## Na2LaYTe2S2 (P2/m)
PBEsol results
calculated band gap: 1.36 eV

## Hf3Te2 (I4/mmm), S-on-Te substitution, doped with 5.56% sulfur
rVV10 results
density of states within about 0.4 eV of the Fermi level: 0.612 states/eV per atom

## Rb2N3I (P4/mbm)
r²SCAN results
calculated widest gap near the Fermi level: 4.669 eV
calculated gap between filled and empty levels: 4.669 eV

## Pd2NiTe2 (Ibam), (010) surface, 22.5 Å film
HSE06 results
calculated band gap: 0.00 eV

## famatinite-type In0.25Ga0.75N(100), 4.6 Å thick
HSE06 results
calculated smallest direct gap: 1.411 eV
observed: In0.25Ga0.75N (alloy, wurtzite, P63mc): band gap = 2.71 eV (film, spectroscopic ellipsometry)

## CaCO3(001) (P-1), 6.2 Å thick
r²SCAN results
surface energy: 0.41 J/m2
observed: CaCO3 (R-3c): surface energy = 0.23 J/m² (experimental)

## LaRhAsO(100) (P4/nmm), 6.1 Å thick
AM05 results
density of states within about 0.2 eV of the Fermi level: 0.517 states/eV per atom

## ordered CuAl0.75Ga0.25Se0.5Te1.5 (P1)
HSE06 results
calculated band gap: 0.82 eV

## Zr2Co2Cu (P4/mbm)
HSE06 results
density of states within about 0.2 eV of the Fermi level: 0.711 states/eV per atom

## FeCoPt2(010) (Cm), 8.0 Å thick
EAM (force field) results
surface energy: 2.76 J/m2

## RbBa2TaO5 (Immm), (100) surface, 8.1 Å film
HSE03 results
electron affinity: 0.90 eV

## Fe5Pt4Pd(110) (P4/mmm), 7.6 Å thick
EAM (force field) results
surface energy: 2.48 J/m2

## La3Ti2N6 (I4/mmm), (101) surface, 11.6 Å film
HSE06 results
density of states within about 0.2 eV of the Fermi level: 0.272 states/eV per atom

## CuHg2GaSe4 (I-42m), Na-on-Hg substitution, 1 out of 8
r²SCAN results
calculated gap between filled and empty levels: 0.000 eV

## In5P2As3 (C2), (100) surface, 4.7 Å film
PBEsol results
calculated band gap: 0.28 eV
observed: In5P2As3 (alloy, F-43m): band gap = 0.79 eV (film, 77 K, photoluminescence)

## stannite Cu2CdSnS4 (I-42m), I-on-S substitution, 1 out of 16
r²SCAN results
substitution energy: 1.40 eV